Simulation summary

HfGeO4 [Pmn21] by DFT (PBEsol) -> atomic volume 10.9 Å³ per atom; vs observed: HfGeO4 (I41/a): volume 10.34 Å³/atom (diffraction)
Ti3Mo3Co7 [R3m], -0.75% biaxial strain in the (11-20) plane by EAM (force field) -> strain energy per atom 1.311 meV per atom, mean in-plane stress (negative in compression) -2.059 GPa
ordered W₀.₅Mo₀.₅O₃ [P2₁], -0.75% [010] uniaxial strain by PW91 (remark: doubtful) -> electron effective mass 0.52 m₀
Co₂PtGe [Fm-3m] by DFT (PBE) -> softest optical mode frequency at q = 0 (negative if unstable) 140.7 1/cm